Within HSE06 hybrid DFT, monoclinic Ir₆PdPtSi₄ (Pm) is found to have a density of states within about 0.4 eV of the Fermi energy of 0.348 states/eV per atom. rhombohedral ZrRu₅VN₇ (R3m) (in the VTi₅ZrN₇ lattice) was studied in r2SCAN+rVV10, where its density of states within about 0.4 eV of the Fermi energy equals 0.527 states/eV per atom, its electron spin polarization in an energy window around E_F equals -0.90 % and its largest single-site spin moment (m_max) equals 1.052 μB. Within SevenNet-0 (machine-learned potential), orthorhombic ordered Mg₃PdAl₀.₅Ga₀.₅ (Pmm2) (-1% [010] uniaxial strain) (remark: doubtful: it relaxed to a cell whose proportions differ from the given one's by over 8%) is found to have a strain-induced change in total energy of 0.255 meV atom⁻¹ and a σ (uniaxial, tension positive) of -0.419 GPa. Within DFT-LDA, hexagonal VKSe₂ (P6₃/mmc) is found to have a lowest optical phonon frequency at Γ (imaginary shown as negative) of 45.42 1/cm. monoclinic HfGaNaTe₄ (Cm) was studied in r2SCAN meta-GGA (remark: doubtful: the gap is so narrow that the bands may be crossed or inverted), where its calculated band gap equals 0.10 eV. Within HSE06 hybrid DFT, antiperovskite Li₃SeH is found to have a calculated minimum direct band gap of 5.101 eV. Cr2Ga2SeS5 (Cm) (spins alternating (001) planes) was studied in r2SCAN meta-GGA (remark: doubtful: it includes the strain energy of another functional's geometry), where its E − E(FM start) equals 13.07 meV per Cr atom. C20H12N4NiS8 (P-1) (at 3 GPa) was studied in r2SCAN+D3(BJ), where its cell volume per atom equals 10.8 Å³/atom. Measurements on C20H12N4NiS8 (P-1) at ambient pressure find a volume of 13.13 Å³/atom (293 K, diffraction). Within DFT-LDA, triclinic C₁₂H₈Br₂AgN₄ (P1̄) (in the C₁₂H₈Br₂CuN₄ lattice) (remark: doubtful: a missing or small moment may come from starting with too little spin, or none) is found to have a density of states within about 0.4 eV of the Fermi energy of 0.104 states/eV per atom. orthorhombic Sn₃RhCa₄ (Pmm2) was studied in r2SCAN meta-GGA, where its calculated band gap equals 0.00 eV. orthorhombic CuCo₆Ti₅ (Immm) was studied in r2SCAN meta-GGA, where its density of states within about 0.4 eV of the Fermi energy equals 0.841 states/eV per atom. Within rVV10, NbCoSe2 (P-4m2) (+3.6% biaxial strain in the (001) plane) is found to have a density of states within about 0.2 eV of the Fermi energy of 0.827 states/eV per atom, an average v_F of 1.553 10⁵ m/s, an electron spin polarization in an energy window around E_F of -5.05 %, a largest single-site spin moment (m_max) of 0.876 μB, a uniaxial magnetocrystalline anisotropy constant K_u (positive for easy axis) of -0.280 MJ/m³ and an orbital part of the moment on the most strongly magnetic element of 0.037 μB. PbTiO3 (R-3c) was studied in HSE06 hybrid DFT, where its median of the optical transition energies equals 6.999 eV. Within r2SCAN+rVV10, tetragonal In₂Cu₂NiAuTi₂ (P4̄m2) is found to have a formation energy per atom of -0.28 eV atom⁻¹. Within r2SCAN+rVV10, C6H8Cl2N2Ni (P2/c) (at 6 GPa) (remark: without LO-TO splitting) is found to have a maximum zone-center phonon frequency (no LO-TO splitting) of 3281 1/cm. Within DFT (PBEsol), orthorhombic CoLi₃C₄ (Immm) (remark: without LO-TO splitting) is found to have a maximum zone-center phonon frequency (no LO-TO splitting) of 1758 1/cm. Mg2InSbO6 (R3) (+1% uniaxial strain along [0001]) was studied in DFT (PBEsol), where its median of the optical transition energies equals 8.526 eV, its strain-induced change in total energy equals 0.627 meV atom⁻¹ and its σ (uniaxial, tension positive) equals 2.034 GPa. orthorhombic In₂AsPS₆ (Pmmn) was studied in r2SCAN meta-GGA, where its formation energy per atom equals -0.23 eV atom⁻¹. tetragonal InCo₆Sb (P4/mmm) was studied in r2SCAN meta-GGA (remark: doubtful), where its a equals 3.772 Å and its c equals 7.525 Å. Within r2SCAN meta-GGA, α-quartz germanium(IV) oxide (P3₁21) (-1% [0001] uniaxial strain) is found to have a calculated band gap of 4.09 eV. Experimentally, unstrained GeO2 (hexagonal, quartz type, P3121) has a band gap of 6.6 eV. monoclinic NiZr₂GeSi (C2/m) (+2.4% biaxial strain parallel to (001)) was studied in r2SCAN meta-GGA, where its a equals 10.12 Å, its lattice parameter b equals 4.001 Å, its c equals 9.513 Å, its theoretical density equals 6.739 g cm⁻³, its mean nearest-neighbour distance equals 2.515 Å and its shortest Ni nearest-neighbour distance equals 2.315 Å. monoclinic C₆H₆BrN (P2₁/m) was studied in HSE06+D3(BJ), where its calculated minimum direct band gap equals 4.887 eV. Hf2ZnAl (Pmmm) was studied in MACE-MPA-0 (machine-learned potential), where its lowest optical phonon frequency at Γ (imaginary shown as negative) equals 64.36 1/cm. orthorhombic Co₃NiCa₄ (Pmm2) was studied in PET-OMat-S (machine-learned potential), where its lowest optical phonon frequency at Γ (imaginary shown as negative) equals 51.01 1/cm. Within PBEsol+U, monoclinic BiMn₂Na₃O₆ (C2/m) is found to have a largest single-site spin moment (m_max) of 3.699 μB. tetragonal ordered In₀.₈Ga₀.₂N (I4/m) was studied in MACE-MPA-0 (machine-learned potential) (remark: without LO-TO splitting), where its maximum zone-center phonon frequency (no LO-TO splitting) equals 490 1/cm. LaEuNi2O6 (P4/mmm) was studied in DFT (PBEsol), where its magnetic moment per atom equals 0.60 Bohr magnetons per atom. Within DFT (PBEsol), monoclinic CdCu₂SiSe₂Te₂ (C2) (in the Cu₂CdSiS₂Te₂ lattice) is found to have a median of the optical transition energies of 3.723 eV. monoclinic vanadium(IV) telluride was studied in rev-vdW-DF2, where its cell volume per atom equals 24.2 Å³/atom. Within PET-OMAD-S (machine-learned potential), orthorhombic ordered ZnP₀.₅As₁.₅ (Cmc2₁) is found to have a cell volume per atom of 21.4 Å³/atom. Within mTASK, alpha-oxygen (O) is found to have a calculated band gap of 4.00 eV. rhombohedral ZnCuCoSr (R3m) (in the SrPdCuZn lattice) was studied in PBEsol+DMFT, where its largest long-lived d-shell local moment in the paramagnetic state equals 0.670 μB, its largest instantaneous d-electron local moment equals 1.429 μB and its m*/m_band equals 1.871.